Simulation summary

Task: estimate the rev-vdW-DF2 result for Ru$_{2}$AgAu$_{3}$O$_{10}$ (space group #25).
Answer: volume 15 Å³/atom

Task: estimate the LDA result for a slab model of the (001) surface of VMo (approximately 12 Å thick, {100} in cubic notation, with chromium replacing the outermost molybdenum).
Answer: density of states within about 0.2 eV of the Fermi level 0.969 states/eV per atom, spin polarisation near the Fermi level 27.09 % and largest spin moment on one atom 1.545 μB

Task: estimate the PBEsol+DMFT result for Fe3Co3Ga2 (space group Pmmm).
Answer: largest lasting moment of a d shell in the paramagnet 2.464 μB and largest instantaneous moment of a d shell 2.700 μB

Q: What does HSE06 give for a 2D sheet of Mo$_{2}$VSe$_{6}$ (space group #8) (layer number N = 1)?
A: The theoretical band gap is 0.7 eV.

Task: estimate the PET-OMat-S (machine-learned potential) result for Ti$_{4}$MnRh$_{3}$ (space group #123) (remark: without LO-TO splitting).
Answer: top optical phonon 329 cm-1

Q: What does r2SCAN+D3(BJ) give for a 2D sheet of ordered In$_{0.375}$Ga$_{0.625}$Se$_{0.5}$S$_{0.5}$ (space group #6) (layer number N = 1)?
A: The hole mass (harmonic mean over directions) is 2.915 m_e.

Task: estimate the OFR2 result for Pt substituting for Pd (12-fold site) in SrPd3Si (space group C2/m) (1 in 18) (remark: doubtful: it includes the strain energy of another functional's geometry).
Answer: substitution energy -0.3 eV

Task: estimate the r2SCAN+rVV10 result for the (100) surface of MgCdSSe (space group Pmn21) (6.2 Å film).
Answer: electron affinity 3.5 eV

Task: estimate the r²SCAN result for the SrGa$_{2}$Al (0 0 1) surface (space group #62) (d$_{slab}$ = 11.4 Å).
Answer: surface energy 0.9 J/m2

Q: What does PBEsol give for the Mn$_{3}$Ni$_{2}$ (0 0 1) surface (space group #123) (d$_{slab}$ = 7.6 Å) (remark: doubtful)?
A: The work function is 4.7 eV.

Task: estimate the PBEsol result for Mo substituting for V (next to 4 Al and 8 V) in V5Al3 (space group C2/m) (1 in 20).
Answer: density of states within about 0.4 eV of the Fermi level 0.878 states/eV per atom

Task: estimate the OFR2 result for a (001) film of Sr3Au2Ge2 (about 14 Å thick (on the ordered crystal's own axes), with Ca for the outermost Sr).
Answer: density of states within about 0.2 eV of the Fermi level 0.834 states/eV per atom

Q: What does HSE06 give for In$_{5}$P$_{3}$S$_{3}$ (space group #25)?
A: The volume is 27 Å³/atom.

Q: What does HISS give for Co$_{3}$Si (space group #63) (remark: doubtful: the cells may be in different spin or electronic states, so their differences needn't come from the stated change)?
A: The net moment is 1.1 μB/atom.

Q: What does LDA give for a neutral copper vacancy in CuK2RbCs2Sb2 (space group R-3m) (32-atom cell, chemical potentials of the pure elements) (remark: doubtful: it includes the strain energy of another functional's geometry)?
A: The defect formation energy is 0.6 eV.

Task: estimate the PBEsol result for Sb substituting for V in MgV2O4 (space group I41/amd) (1 in 8) (remark: doubtful).
Answer: substitution energy 4.3 eV

Task: estimate the B1WC result for Zn substituting for In in InNbO4 (space group Pnc2) (1 in 4).
Answer: theoretical widest gap near the Fermi level 3.590 eV, theoretical gap between filled and empty levels 0.619 eV, net spin moment of the cell 1 μB and largest spin moment on one atom 0.166 μB

Task: estimate the HSE06 result for Hg substituting for Cd (site 2 of 3) in Cd3PI3 (space group Pm) (1 in 12) (remark: doubtful: two programs disagree under PBEsol).
Answer: mean distance from the doped site to its nearest neighbour 2.417 Å

Q: What does r2SCAN+SOC give for a substitutional lead atom (PbW) (12-fold site) in W (space group #223) (1-in-32 replacement) (remark: doubtful: it includes the strain energy of another functional's geometry)?
A: The substitution energy is 3.3 eV.

Task: estimate the r2SCAN+rVV10 result for a strontium-for-barium substitution (SrBa) in BaTiBi$_{3}$ (space group #194) (1-in-6 replacement) (remark: doubtful: it includes the strain energy of another functional's geometry).
Answer: substitution energy 0.6 eV

Task: estimate the HSE06 result for the (001) surface of Sr3SiO (space group Pnma) (7.0 Å film).
Answer: theoretical smallest direct gap 0.504 eV
When bulk Sr3SiO (Pnma) is measured, the band gap is 0.84 eV (powder, diffuse reflectance).

Q: What does HSE06 give for a zinc-for-indium substitution (ZnIn) in Hf$_{5}$In$_{2}$ (space group #2) (1-in-8 replacement) (remark: doubtful: it includes the strain energy of another functional's geometry)?
A: The substitution energy is 0.5 eV.

Q: What does PBE0 give for Al$_{6}$C$_{3}$N$_{2}$ (space group #166)?
A: The theoretical gap between filled and empty levels is 1.154 eV.

Task: estimate the r2SCAN+SOC result for the PtAg$_{3}$Zn$_{4}$ (1 1 0) surface (space group #123) (d$_{slab}$ = 10.2 Å) (remark: doubtful).
Answer: density of states within about 0.2 eV of the Fermi level 0.353 states/eV per atom